First-principles data

[DFT (PBEsol)] cubic indium(III) phosphide (F-43m) (remark: doubtful): mean lattice thermal conductivity at 300 K = 63.10 W/(m K) [experiment: thermal conductivity 70 W/(m K) (zincblende, 298 K)]
[PET-MAD-S 1.6 (machine-learned potential)] wurtzite zinc(II) oxide, +2.4% equibiaxial strain in (0001): mean lattice thermal conductivity at 300 K = 48.90 W/(m K), lattice thermal conductivity across the c axis at 300 K = 46.88 W/(m K), lattice thermal conductivity along the c axis at 300 K = 52.96 W/(m K), mean lattice thermal conductivity at 300 K with a single isotope of each element = 53.73 W/(m K) [experiment: unstrained ZnO (P63mc): thermal conductivity 54 W/(m K) (single crystal, along c, 300 K); unstrained ZnO (hexagonal, P63mc): thermal conductivity 54 W/(m K) (300 K, mean over crystal axes); unstrained ZnO (wurtzite, P63mc): thermal conductivity 60 W/(m K) (in the basal plane)]
[PET-MAD-S 1.6 (machine-learned potential)] NaCl-type strontium telluride: mean lattice thermal conductivity at 300 K = 9.666 W/(m K), mean lattice thermal conductivity at 300 K with a single isotope of each element = 9.971 W/(m K)
[PET-OMat-S (machine-learned potential)] wurtzite cadmium selenide (P6_3mc): mean lattice thermal conductivity at 300 K = 8.493 W/(m K), lattice thermal conductivity across the c axis at 300 K = 8.018 W/(m K), lattice thermal conductivity along the c axis at 300 K = 9.442 W/(m K), mean lattice thermal conductivity at 300 K with a single isotope of each element = 8.675 W/(m K) [experiment: thermal conductivity 6.2 W/(m K) (wurtzite, single crystal), thermal conductivity 6.2 W/(m K) (hexagonal, point group 6mm, single crystal, in the basal plane, 293 K), thermal conductivity 6.9 W/(m K) (hexagonal, point group 6mm, single crystal, along c, 293 K)]
[PET-MAD-S 1.6 (machine-learned potential)] β-silicon carbide, -2.4% [110] uniaxial strain: mean lattice thermal conductivity at 300 K = 508.9 W/(m K), mean lattice thermal conductivity at 300 K with a single isotope of each element = 584.9 W/(m K) [experiment: unstrained SiC (β, F-43m): thermal conductivity 4.9 W/(cm K)]
[PET-OMAD-S (machine-learned potential)] trigonal Ga2AlN3 (P3m1), -1% equibiaxial strain in (0001): mean lattice thermal conductivity at 300 K = 131.8 W/(m K), lattice thermal conductivity across the c axis at 300 K = 147.6 W/(m K), lattice thermal conductivity along the c axis at 300 K = 100.1 W/(m K), mean lattice thermal conductivity at 300 K with a single isotope of each element = 146.3 W/(m K)
[PET-OMat-S (machine-learned potential)] c-boron arsenide, 12 GPa: mean lattice thermal conductivity at 300 K = 1070 W/(m K), mean lattice thermal conductivity at 300 K with a single isotope of each element = 1191 W/(m K) [experiment: BAs (zincblende, F-43m) at ambient pressure: thermal conductivity 1200 W/(m K) (single crystal, two-step CVT growth)]
[PET-MAD-S 1.6+D3(BJ) (machine-learned potential)] trigonal CaZn2P2 (P-3m1), 20 GPa: mean lattice thermal conductivity at 300 K = 14.31 W/(m K), lattice thermal conductivity across the c axis at 300 K = 15.59 W/(m K), lattice thermal conductivity along the c axis at 300 K = 11.76 W/(m K), mean lattice thermal conductivity at 300 K with a single isotope of each element = 15.04 W/(m K) [experiment: CaZn2P2 (P-3m1) at ambient pressure: thermal conductivity 3.3 W/(m K) (295 K, experimental lattice thermal conductivity)]
[PET-MAD-S 1.6 (machine-learned potential)] rhombohedral octalithium stannate (R-3): mean lattice thermal conductivity at 300 K = 4.859 W/(m K), lattice thermal conductivity across the c axis at 300 K = 4.503 W/(m K), lattice thermal conductivity along the c axis at 300 K = 5.573 W/(m K), mean lattice thermal conductivity at 300 K with a single isotope of each element = 4.889 W/(m K)
[PET-MAD-S 1.6 (machine-learned potential)] magnesite (magnesium carbonate), 9 GPa: mean lattice thermal conductivity at 300 K = 25.03 W/(m K), lattice thermal conductivity across the c axis at 300 K = 24.37 W/(m K), lattice thermal conductivity along the c axis at 300 K = 26.35 W/(m K), mean lattice thermal conductivity at 300 K with a single isotope of each element = 25.60 W/(m K) [experiment: MgCO3 (R-3c) at ambient pressure: thermal conductivity 7.32 W/(m K) (polycrystal, 99% dense, 308 K, steady state); MgCO3 (magnesite, R-3c) at ambient pressure: thermal conductivity 5.84 W/(m K) (293 K), thermal conductivity 5.83 W/(m K) (polycrystal, 298 K)]
[DFT (PBEsol)] cubic cadmium telluride: mean lattice thermal conductivity at 300 K = 6.366 W/(m K), mean lattice thermal conductivity at 300 K with a single isotope of each element = 6.529 W/(m K) [experiment: thermal conductivity 0.06 W/(cm K) (zincblende)]
[PET-MAD-S 1.6 (machine-learned potential)] antifluorite lithium sulphide: mean lattice thermal conductivity at 300 K = 14.14 W/(m K), mean lattice thermal conductivity at 300 K with a single isotope of each element = 14.83 W/(m K)